Computed values

crystal & symmetry & case & functional & result & experiment \\
\hline
tetragonal Ba1 Fe4 P4 Y1 & P4/mmm & at 3 GPa & LDA & density of states within about 0.2 eV of the Fermi energy 0.625 states/eV per atom & - \\
tetragonal Al2 Ca1 Po4 & I422 & - & r2SCAN & harmonic average of the effective mass of holes over crystal directions 0.207 m0 & - \\
tetragonal In5 La1 Mn1 & P4/mmm & +1% biaxial strain in the (100) plane, other dimensions held & PBEsol+DMFT & theoretical energy gap 0.00 eV & - \\
monoclinic C3 Nb2 V2 & C2/m & - & r2SCAN & theoretical energy gap 0.00 eV & - \\
double perovskite Sr2CrNbO6 & - & spins ferromagnetic & mTASK & theoretical energy gap 2.29 eV & Sr2CrNbO6 (Fm-3m): band gap 2.36 eV (diffuse reflectance) \\
rhombohedral ZnGeAs2 (zinc germanium arsenide) & R3m & - & HSE06 & theoretical energy gap 0.00 eV & ZnGeAs2 (chalcopyrite, I-42d): band gap 1.15 eV (at Γ) \\
monoclinic Cd1 Ge1 Li2 S3 Se1 & Cm & - & r2SCAN & atomic volume 21.9 Å³/atom & - \\
BaGa2B2O7 & Cmcm & -4.5% biaxial strain in the (001) plane & HSE06 & distance from barium to the furthest atom in its first coordination sphere 2.675 Å; strain perpendicular to the (001) plane 3.601 % & - \\
trigonal Ga2 In4 S1 Se5 & P3m1 & - & BLYP+D3(BJ) & harmonic average of the effective mass of holes over crystal directions 0.228 m0 & - \\
trigonal C2 Se2 Sn1 Ti3 & P3m1 & at 2 GPa & SCAN & density of states within about 0.2 eV of the Fermi energy 0.368 states/eV per atom & - \\
FeB4 & Pnnm & +1.5% biaxial strain in the (001) plane & PET-OMat-S (machine-learned potential) & atomic volume 7.3 Å³/atom & unstrained FeB4 (Pnnm): volume 7.28 Å³/atom (diffraction) \\
rhombohedral Bi2 Cd1 S4 & R-3m & -0.75% uniaxial strain along [1-100] & r2SCAN+D3(BJ) & theoretical energy gap 1.25 eV & - \\
hexagonal Ir3 Ru7 & P-6m2 & - & r2SCAN & theoretical energy gap 0.00 eV & - \\
tetragonal Al1 In4 P3 Sb2 & I-4m2 & - & r2SCAN & unit-cell edge length a 4.315 Å; lattice parameter c 30.30 Å; crystal density 4.843 g cm⁻³; nearest-neighbor distance averaged over all atoms 2.605 Å & - \\
SrCa3Ni4 & P3m1 & - & r2SCAN & formation energy from the elements -0.09 eV atom⁻¹ & - \\
Ni7AlGe2 & I4/mmm & +1.5% biaxial strain in the (001) plane, other dimensions held & MS0 & density of states within about 0.2 eV of the Fermi energy 0.541 states/eV per atom & - \\
RePtS2Se2 & Cm & - & optB88-vdW & theoretical energy gap 0.00 eV & - \\
MoAu3 & R-3m & - & HSEsol & elastic stiffness c33 279.9 GPa; elastic stiffness c44 35.81 GPa; ν_VRH 0.425; polycrystalline longitudinal sound velocity 3.753 km s⁻¹; polycrystalline shear wave velocity 1.359 km s⁻¹; Debye characteristic temperature from elastic data 181.0 K & - \\
rhombohedral Cd1 Pb1 S1 Te1 & R3m & - & PET-MAD-S 1.6 (machine-learned potential) & atomic volume 34.8 Å³/atom & - \\
monoclinic Au2 Cd1 S2 Se2 Si1 & C2 & - & PBEsol & polycrystalline shear wave velocity 1.158 km s⁻¹; Debye characteristic temperature from elastic data 137.2 K & - \\
orthorhombic Co5 Ta2 W1 & Pmmm & at 12 GPa & r2SCAN & density of states within about 0.2 eV of the Fermi energy 0.811 states/eV per atom & - \\
1T-niobium diselenide & - & +2.4% uniaxial strain along [11-20], other dimensions held & optB88-vdW & density of states within about 0.2 eV of the Fermi energy 0.679 states/eV per atom; average Fermi velocity 3.997 10⁵ m/s; strain energy per atom 4.989 meV/atom; uniaxial stress (tension positive) 2.718 GPa & - \\
monoclinic Cr1 P4 V3 & Pm & +2% biaxial strain in the (001) plane, other dimensions held & r2SCAN & nearest-neighbor distance averaged over all atoms 2.333 Å; smallest first-neighbour distance of phosphorus 2.308 Å; distance from phosphorus to the furthest atom in its first coordination sphere 2.917 Å & - \\
rhombohedral Cr1 Hf1 N7 Ti5 & R3m & - & PET-OMat-S (machine-learned potential) & elastic stiffness c44 169.3 GPa; ν_VRH 0.254; polycrystalline longitudinal sound velocity 8.193 km s⁻¹; polycrystalline shear wave velocity 4.704 km s⁻¹; Debye characteristic temperature from elastic data 727.1 K & - \\